Calculated properties

tetragonal BiOI (space group P4/nmm) by r²SCAN+rVV10 -> m_h* along the heaviest direction 8.50 m_e, separation ΔE between the top valence band and the next lower band at the hole band edge 0.17 eV, smallest splitting between the lowest and next conduction bands near the conduction band minimum 0.63 eV, minimum splitting between the top two valence bands near the VBM 0.00 eV, average in-plane m_e* 0.21 m_e
Rb2Au3 (space group Immm, No. 71) by r²SCAN+rVV10 -> energy width of the hyperbolic regime 0.26 eV, C* 6, L* 71, a* -6, b* -1, minimum plasma energy over polarizations 2.17 eV
SrPdS (space group Cmcm, No. 63) by r2SCAN -> ρ_calc 5.57 g/cm³, atomization energy per atom 4.36 eV atom⁻¹
SrCdSn2O6 (space group R3, No. 146) by r2SCAN -> r2SCAN high-frequency relative permittivity 4.28
BiSb3O6 (space group P-1, No. 2) by r²SCAN+rVV10 (remark: without LO-TO splitting) -> highest optical phonon frequency at Γ 681 cm-1
Rh2ZnH2 (space group I4/mmm), element: H by PBEsol, harmonic -> lowest Γ-point optical phonon frequency (PBEsol, negative if imaginary) -127 cm-1, PBEsol maximum zone-center phonon frequency without the nonanalytic term 914 cm-1, lowest cell-doubling zone-boundary phonon frequency from PBEsol (imaginary frequencies given as negative) -153 cm-1, maximum phonon frequency (PBEsol) 960 cm-1
Ca2AgTcO6 (space group P21/c) by r2SCAN -> magnetic moment 0.0 Bohr magnetons per atom
Sr(SCN)2 (space group C2/c, No. 15) by r2SCAN -> ρ_calc 2.51 g/cm³, decomposition energy ΔE_d (compound minus competing phases) 144 meV/atom, atomization energy per atom 5.21 eV atom⁻¹
Ca2PbSb2 (space group P-3m1, No. 164) by r2SCAN -> ρ_calc 5.29 g/cm³, decomposition energy ΔE_d (compound minus competing phases) 107 meV/atom, atomization energy per atom 3.19 eV atom⁻¹, total DOS at the Fermi energy 0.05 per eV per atom
Heusler LiPd2Si by r2SCAN -> v_F (rms) 8.73 10⁵ m/s
Ga2Al4Si5P5 (space group R3m, No. 160) by r2SCAN -> mean atomic volume 21 Å3/atom
HfMoH3 (space group P4/nmm, No. 129), element: H by PET-OMat, harmonic (on a structure that the potential relaxed and DFT didn't) -> minimum optical mode frequency at Γ from a machine-learning force field (MLFF, imaginary modes negative) 84 cm-1, maximum phonon frequency at Γ from a machine-learned interatomic potential (no NAC) 1340 cm-1, lowest phonon frequency at cell-doubling wavevectors from a machine-learning potential (negative if imaginary) 43 cm-1, imaginary soft-mode frequency from an ML potential (most negative value, 0 if none) 0 cm-1, phonon ω_max (MLIP) 1385 cm-1, average vibrational frequency calculated with a machine-learned force field 777 cm-1
Rb2Na3(CN2)2(N3) (space group Fmmm) by PBEsol -> mean atomic volume 15 Å3/atom
LiMnO4 (space group Cmcm, No. 63) by r2SCAN -> static k value 8
Lu2Fe2Ga (space group Immm, No. 71) by r2SCAN -> magnetic moment 0.0 Bohr magnetons per atom
Ca2AuIn (space group Fm-3m) by r2SCAN -> energy width of the hyperbolic regime 0.00 eV, C* 11, L* 79, a* 2, b* 11, minimum plasma energy over polarizations 6.51 eV
TaNbS6 (space group P-1, No. 2) by r²SCAN+rVV10 -> magnetic moment 0.0 Bohr magnetons per atom
La5YF18 (space group C2) by PBEsol -> ρ_calc 5.96 g/cm³
BiPS4 (space group P-1, No. 2) by r²SCAN+D4 -> ρ_calc 4.13 g/cm³, decomposition energy ΔE_d (compound minus competing phases) -26 meV/atom; vs lab value: BiPS4 (Ibca): density = 4.18 g/cm³ (single crystal, directly measured density)
MgAl2Te4 (space group R-3m, No. 166), carriers: electrons by a calculation of masses (PBEsol's bands fitted to HSE06's, with spin-orbit coupling) -> HSE06 minimum direct CB1–CB2 splitting near the CBM 0.19 eV
Ta2SiTe2 (space group R3m, No. 160) by r²SCAN+rVV10 -> ΔE_f -0.3 eV atom⁻¹
Mg3ZnO4 (space group I4/mmm, No. 139) by HSE06 -> mean atomic volume 9 Å3/atom
Ba3WO5Cl2 (space group Imm2, No. 44) by r²SCAN+rVV10 -> decomposition energy ΔE_d (compound minus competing phases) 62 meV/atom
Li2RhAl (space group F-43m, No. 216) by r2SCAN -> ρ(300 K) 7 μΩ-cm
Cs2ZrSeCl4 (space group Immm, No. 71) by r2SCAN -> ΔE_f -2.1 eV atom⁻¹
YAuIn (space group P-62m, No. 189) by r2SCAN -> mean atomic volume 23 Å3/atom; vs lab value: volume = 22.24 Å³/atom (diffraction)
RbCuS4 (space group C2/c) by r2SCAN -> mean atomic volume 25 Å3/atom
NaCaLaF6 (space group P3) by r2SCAN -> ρ_calc 4.40 g/cm³, decomposition energy ΔE_d (compound minus competing phases) 1 meV/atom, atomization energy per atom 5.45 eV atom⁻¹
xenotime YPO4 (space group I41/amd) by r2SCAN -> ΔE_f -3.3 eV atom⁻¹
ScZrN2 (space group P4/mmm) by phonons alone in PBEsol, at 300 K -> electron mean free path λ (300 K) 11.4 nm
monoclinic As2Te3 by r²SCAN+rVV10 -> computed Kane parameter E_p for the transition across the lowest direct bandgap 2.27 eV, computed energy of the absorption threshold above the fundamental gap 0.13 eV
ScZrCN (space group R3m, No. 160) by the learned potential PET-MAD, at its own relaxed structure and not DFT's -> volume after relaxation with a machine learning potential 12.35 Å3/atom, ML-potential energy of formation for structures optimised with the same potential -1.489 eV atom⁻¹, formation energy with respect to competing phases, with relaxations and energies from the same ML interatomic potential 115 meV/atom